DFT results

With DFT-LDA, we obtain for the CdGe₂O₆Sn(001) surface (#15) (thickness t = 7.9 Å) an electron affinity of 4.1 eV. Calculations on the KRbS(010) surface (#62) (thickness t = 9.9 Å) with MGGAC yield an electron affinity of 0.7 eV. With r²SCAN+D3(BJ), we obtain for the (10-11) surface of LaLuO3 (R-3) (9.6 Å film) an electron affinity of 0.8 eV. Calculations on a two-dimensional crystal of α-tin selenide (#62) (2 layers thick) with MS2 yield an electron affinity of 3.6 eV. When SnSe (orthorhombic (GeS-type, Pnma)) is measured, the electron affinity is 4.03 eV ((100) face, photoemission plus optical absorption).